{"formula": "germanium(II) sulfide", "sg": "#63", "experimental value": "GeS (Pnma): volume 20.54 Å³/atom (diffraction)", "xc": "LDA", "V/N [Å³/atom]": 18}
{"formula": "rhombohedral KO3I", "experimental value": "KO3I (P1): formation enthalpy -508 kJ/mol (298 K)", "xc": "PBEsol", "ΔEf [eV atom⁻¹]": -1.1}
{"formula": "Zr2CN", "sg": "#164", "xc": "PBE", "ΔEf [eV atom⁻¹]": -1.4}
{"formula": "CoFe", "sg": "#15", "experimental value": "CoFe (Pm-3m): saturation moment per atom 2.5 μB (0 K)", "xc": "LDA", "magnetic moment [μB per atom]": 2.2}
{"formula": "Zn2GeO3", "sg": "#156", "xc": "PBE+D2", "theoretical bandgap [eV]": 0.7}
{"formula": "Co8Zn2Al3", "sg": "#161", "xc": "PBE", "lattice parameter a [Å]": 7.011, "cell length c [Å]": 22.06}
{"formula": "Ti3MoN2", "sg": "#44", "case": "+1.5% uniaxial strain parallel to [010]", "xc": "PET-OMAD-S (machine-learned potential)", "V/N [Å³/atom]": 12}
{"formula": "CaMnO3", "sg": "Pm-3m", "case": "at 2.5 GPa", "experimental value": "CaMnO3 (Pnma) at ambient pressure: Debye temperature 490 K (calorimetric, from low-temperature T^3 term, 3 to 10 K)", "xc": "PBEsol", "Debye temperature from elastic wave velocities [K]": 744.5}
{"formula": "InAlO3", "sg": "#161", "case": "+4.5% (11-20) biaxial strain, out-of-plane dimension fixed", "xc": "PBE+D3", "strain energy Es [meV per atom]": 44.81, "average in-plane normal stress (+ tensile, − compressive) [GPa]": 14.14}
{"formula": "InBiSe", "sg": "#156", "xc": "PBE+D3", "electronic DOS in a window of about ±0.4 eV centered on the Fermi energy [states/eV per atom]": 0.540}
{"formula": "In2GaAlO6", "sg": "P-6m2", "xc": "rSCAN", "reciprocal of the direction-averaged inverse hole effective mass [m₀]": 1.924}
{"formula": "KMgBi", "sg": "P4/nmm", "case": "+2.25% shear strain between [100] and [001]", "xc": "r²SCAN", "lowest optical-branch frequency at the BZ center (negative for an imaginary mode) [cm⁻¹]": 57.57}
{"formula": "SrCaZrTiO6", "sg": "#82", "case": "+2% uniaxial strain parallel to [100]", "xc": "rigid-ion Morse (force field)", "V/N [Å³/atom]": 13}
{"formula": "Li2TaSbO6", "sg": "#146", "case": "-1% (0001) biaxial strain", "xc": "LDA", "ε⊥ (normal to the (0001) plane) [%]": 0.699}
{"formula": "TaMoCo6", "sg": "P4/mmm", "xc": "PBE", "V/N [Å³/atom]": 12}
{"formula": "MgZnSn2O6", "sg": "#146", "xc": "PBE", "me* [m₀]": 0.21}
{"formula": "PbSnBr6", "sg": "#146", "xc": "PBEsol+D3(BJ)", "V/N [Å³/atom]": 31}
{"formula": "Pb5Se2Te3", "sg": "#12", "case": "+1% (001) biaxial strain", "xc": "PBEsol", "theoretical lowest direct band-gap energy E_dir [eV]": 0.415}
{"formula": "BiSb3Se6", "case": "two-dimensional (2D) nanosheet, biaxial in-plane strain ε = +0.75%", "xc": "WC", "VBM depth below vacuum [eV]": 5.7}
{"formula": "PtSb", "sg": "#216", "xc": "r²SCAN", "calculated density [g/cm^3]": 9.988, "⟨dNN⟩ [Å]": 2.577, "lattice parameter a [Å]": 5.951, "shortest distance between platinum and a neighbouring atom [Å]": 2.577}
{"formula": "InGaAl2N4", "sg": "#82", "case": "+2.4% uniaxial strain parallel to [100]", "xc": "optB86b-vdW", "theoretical lowest direct band-gap energy E_dir [eV]": 1.958}
{"formula": "CoAg2Cu5", "sg": "#156", "xc": "PET-OMat-S (machine-learned potential)", "ΔEf [eV atom⁻¹]": 0.2}
{"formula": "PtPdAuCd", "sg": "#10", "case": "+3% (001) biaxial strain", "xc": "PBEsol", "theoretical bandgap [eV]": 0.0}
{"formula": "TaTi5C4Si2", "sg": "P-3m1", "xc": "PET-OMat-S (machine-learned potential)", "elastic constant C44 [GPa]": 141.9}
{"formula": "Co2SSe", "sg": "P3m1", "xc": "rev-vdW-DF2", "V/N [Å³/atom]": 17}
{"formula": "AuLiZn2", "sg": "Fm-3m", "case": "on the lattice of AuScZn2", "xc": "PBE", "⟨dNN⟩ [Å]": 2.782, "mean distance between the lithium site and the 8 closest atoms [Å]": 2.782}
{"formula": "H4InNF4", "sg": "I4/mcm", "xc": "r2SCAN+rVV10", "remark": "doubtful: it includes the strain energy of another functional's geometry", "ΔEf [eV atom⁻¹]": -1.7}
{"formula": "SnMoO5", "sg": "#11", "case": "+1.6% (001) biaxial strain, out-of-plane dimension fixed", "xc": "rev-vdW-DF2", "remark": "doubtful: the k-points may have missed a band edge, or a crossing of bands", "me* [m₀]": 2.80}
{"formula": "tungsten mononitride", "sg": "#186", "case": "+2% strain along [0001], no Poisson relaxation", "xc": "PBEsol", "⟨dNN⟩ [Å]": 2.167, "minimum distance from W to its nearest neighbors [Å]": 2.158, "largest W–ligand distance in the first coordination shell [Å]": 2.242}
{"formula": "MgPbBi2", "sg": "#123", "xc": "PBEsol", "electronic DOS in a window of about ±0.2 eV centered on the Fermi energy [states/eV per atom]": 0.498, "mean magnitude of the group velocity on the Fermi surface [10⁵ m/s]": 9.444}
{"formula": "barium silicide", "sg": "#191", "case": "pressure: 1.5 GPa", "experimental value": "BaSi2 (P6/mmm) at ambient pressure: a = 4.39, c = 4.83 Å (diffraction); BaSi2 (orthorhombic BaSi2 type, Pnma) at ambient pressure: density 3.68 g/cm³", "xc": "PBEsol", "lattice parameter a [Å]": 4.063, "cell length c [Å]": 4.944, "calculated density [g/cm^3]": 4.545, "⟨dNN⟩ [Å]": 2.700, "minimum distance from Si to its nearest neighbors [Å]": 2.346, "largest Si–ligand distance in the first coordination shell [Å]": 2.346}
{"formula": "Cs2TlGaF6", "sg": "#225", "xc": "PBE+D3(BJ)", "compression modulus [GPa]": 37}